r2SCAN+rVV10 predicts that Ge4 Pt3 Si1 (Pm, No. 6) has a volume of 17.6 Å³ per atom. HSE gives Au7Cu (Fmmm) a volume of 17.0 Å³ per atom. SevenNet-0 (machine-learned potential) gives ordered CsZnAs0.5P0.5 (P-6m2, No. 187) a volume of 30.2 Å³ per atom. GGA-PBEsol gives the hafnium gold nitride Hf3AuN (Pm-3m, No. 221) (under biaxial strain of -2% in the (110) plane) a volume of 16.1 Å³ per atom. EAM (force field) gives FeCo4Cu3 intermetallic (Pmmm, No. 47) (under biaxial strain of +2% in the (100) plane) a volume of 11.6 Å³ per atom. mBEEF gives TiIrCu4 intermetallic (F-43m, No. 216) a volume of 12.2 Å³ per atom. GFN1-xTB (tight binding) gives the tantalum tungsten selenide TaW3Se8 (P-6m2, No. 187) (+1% uniaxial deformation along [11-20]) a volume of 18.8 Å³ per atom. MACE-MPA-0 (machine-learned potential) predicts that RuIr intermetallic (P-3m1, No. 164) (under biaxial strain of -2% in the (0001) plane) has a volume of 13.8 Å³ per atom. HSE predicts that C1 Cr2 Ge1 La1 Si1 (P4mm, No. 99) has a volume of 15.5 Å³ per atom. rev-vdW-DF2 gives ilmenite-type MgGeO3 a volume of 9.9 Å³ per atom. In experiments on it, the volume is 9.67 Å³/atom (diffraction). PET-OMat-S (machine-learned potential) gives beta-ZrSi a volume of 17.7 Å³ per atom. Measurements on ZrSi (Cmcm) find a volume of 17.49 Å³/atom (diffraction). GGA-PBEsol predicts that Fr2ZrH6 (P-3m1) has a volume of 19.4 Å³ per atom.